DFT results

| formula | symmetry | case | functional | remark | volume per atom [A^3/atom] | experiment |
|---|---|---|---|---|---|---|
| Ca₂CrMoO₈ | I4̄m2 | - | PBEsol | - | 14.2 | - |
| Hf2TiSe3Te3 | P3m1 | at 1 GPa | r²SCAN+D3(BJ) | - | 26.0 | - |
| MgLaCo₂P₂ | P3̄m1 | - | SevenNet-l3i5 (machine-learned potential) | - | 15.7 | - |
| Sr₂Cd₄AlInSi₂ | C2 | under 1.5 GPa pressure | HSE06 | - | 23.4 | - |
| wurtzite CdSe | P63mc | -1% biaxial strain in the (11-20) plane | PET-OMat-S (machine-learned potential) | - | 29.6 | unstrained CdSe (P63mc): volume = 28.05 Å³/atom (diffraction) |
| RbScHgBr₆ | P312 | - | TM | - | 35.9 | - |
| TiMoSi2 | Immm | - | MACE-MPA-0 (machine-learned potential) | - | 14.3 | - |
| CsZnTlF₄ | I4mm | - | PET-MAD-S 1.6 (machine-learned potential) | - | 18.2 | - |
| rhombohedral molybdenum disulphide | - | uniaxial strain ε = +2% along [0001] | GFN1-xTB (tight binding) | doubtful: it relaxed to a cell whose proportions differ from the given one's by over 8% | 18.1 | unstrained MoS2 (R3m): volume = 17.73 Å³/atom (diffraction) |
| Sn₃Pb₃S₂Se₄ | C2 | - | N12 | - | 27.2 | - |
| K₄SiGeP₄ | I222 | uniaxial strain ε = -1% along [001] | r2SCAN | - | 27.6 | - |
| Ag₅BrI₄ | I4/mmm | under biaxial strain of -2% in the (110) plane | PBEsol | - | 25.5 | - |